According to MACE-MPA-0+D3(BJ) (machine-learned potential), Cs2LiIrO6 (Fm-3m) has an atomic volume of 15.8 Å3/atom.

According to r²SCAN, SrBaTi2N4 (P4mm) has a formation energy from the elements of -1.59 eV atom⁻¹.

At the SCAN level, PdCu4Bi (F-43m) shows an atomic volume of 14.3 Å3/atom.

According to GGA-PBEsol, Ba2AuO2F (R-3m) has a formation energy from the elements of -2.37 eV atom⁻¹.

According to AK13, α-Bi2SeO5 (Aem2) (+0.8% biaxial strain in the (100) plane) has a computed E_gap of 3.84 eV.

According to LDA, Mg2LaAs2 (P-3m1) has a formation energy from the elements of -0.97 eV atom⁻¹.

According to WC, MgScCuZn (F-43m) has an atomic volume of 16.3 Å3/atom.

At the r2SCAN+SOC level, Ga4AlP2N2Sb (Imm2) (remark: doubtful: it includes the strain energy of another functional's geometry) shows an energy relative to the composition-weighted average of Ga4AlP4Sb and Ga4AlN4Sb in their Imm2 forms of 71.86 meV/atom.

At the SG4 level, Cs2TiSe3 (Cmcm) shows a computed E_gap of 0.74 eV.

At the PET-MAD-S 1.6 (machine-learned potential) level, BeZnSnSiP4 (I-4) (remark: without LO-TO splitting) shows a highest optical phonon frequency at Γ of 529 cm^-1.

At the PBE0-1/3 level, manganese monotelluride (MnTe) (Cmc21) (uniaxial strain ε = +0.8% along [100]) shows an atomic volume of 32.7 Å3/atom. When unstrained MnTe (P63/mmc) is measured, the volume is 24.89 Å³/atom (diffraction).

At the revTPSS level, nickel diphosphide (NiP2) (Pnnm) shows a DOS within ~0.2 eV of EF of 0.258 states/eV per atom.

According to optB88-vdW, NiPdGaAl (F-43m) has a DOS within ~0.2 eV of EF of 0.384 states/eV per atom and a mean Fermi speed of 8.364 10⁵ m/s.

According to vdW-DF2, Ti2WZn (Fm-3m) has a min. optical phonon freq. at Γ (imag. as negative) of 145.6 cm^-1.

According to r²SCAN, LaGd2In (P4/mmm) (remark: not the ground state) has a B0 of 35 GPa.

According to r2SCAN+SOC, C54 titanium digermanide (Fddd) (-1% (001) biaxial strain) has an atomic volume of 15.6 Å3/atom. In the lab, unstrained TiGe2 (Fddd) shows a volume of 15.97 Å³/atom (diffraction).

According to GGA-PBEsol, CoGa2 (P4/mmm) (+2% (110) biaxial strain) has a DOS within ~0.2 eV of EF of 0.557 states/eV per atom, a mean Fermi speed of 5.186 10⁵ m/s, a direction-averaged ωp of 5.753 eV, a ρ × λ (directional average) of 9.254 10⁻¹⁶ Ω m², an E(ε) − E(0) of 8.409 meV/atom and an average of the two in-plane principal stresses (tension taken as positive) of 4.526 GPa.

At the GGA-PBEsol level, Lu2O2Te (P-3m1) shows a computed E_gap of 0.21 eV.

At the HSE06 level, copper germanium sulphide (Cu2GeS3) (Cmc21) (remark: doubtful: it includes the strain energy of another functional's geometry) shows a formation energy from the elements of -0.43 eV atom⁻¹. Experimentally, Cu2GeS3 (Cc) has a formation enthalpy of -213.7 kJ/mol (298 K, EMF).

According to HSE06, ScPt5Si (P4/mmm) has a computed E_gap of 0.00 eV.

At the PBEsol on HSE06 bands with spin–orbit coupling level, CsScSe2 (P-3m1) shows a direction-averaged μe at room temperature of 30.72 cm²/Vs, a basal-plane electron mobility at room temperature of 33.64 cm²/Vs, an electron mobility μe in the c direction at room temperature of 24.89 cm²/Vs, an isotropically averaged hole mobility (T = 300 K) of 34.66 cm²/Vs, a mobility of holes parallel to the basal plane at room temperature of 48.27 cm²/Vs and an out-of-plane (c-axis) hole mobility at room temperature of 7.424 cm²/Vs.

According to TASK, GdVO4 (P4/nbm) has a magnetic moment of 1.17 μB/atom.

At the MACE-MPA-0 (machine-learned potential) level, Fe2Co3Ge (P-3m1) (uniaxial strain ε = -2% along [0001]) shows an E(ε) − E(0) of 5.172 meV/atom and a uniaxial stress (tension positive) of -7.238 GPa.

At the PET-OMat-S (machine-learned potential) level, SnGe3S2Se2 (R3m) shows an atomic volume of 23.7 Å3/atom.

At the GGA-PBEsol level, CsAlSi (P63/mmc) shows a formation energy from the elements of 0.00 eV atom⁻¹.

At the r2SCAN+rVV10 level, GeSbTe3 (R3m) (-2.4% uniaxial strain along [1-100], other dimensions held) shows a computed E_gap of 0.00 eV.

At the HSE06 level, SrPdAl3 (I4mm) (shear strain of +3.38% between the [001] and [110] directions) (remark: without LO-TO splitting) shows a highest optical phonon frequency at Γ of 293 cm^-1.

According to r²SCAN, PtCu (P4/mmm) has an in-plane ρ0 × λ (⊥ c) of 6.233 10⁻¹⁶ Ω m² and a ρ0 × λ (∥ c) of 9.035 10⁻¹⁶ Ω m².

At the HSE06 level, Ge2STe (I-42d) shows a DOS within ~0.2 eV of EF of 0.302 states/eV per atom.

At the LDA level, Mg3Zn2S3Se2 (R3m) shows a hole effective mass (harmonic mean over directions) of 0.343 mₑ.

According to r²SCAN, TiVW2N4 (Amm2) has a ρ(300 K) of 22.5 μΩ·cm.

According to HSE06, ZnRh3 (P-6m2) has a DOS within ~0.2 eV of EF of 0.638 states/eV per atom and a mean Fermi speed of 5.201 10⁵ m/s.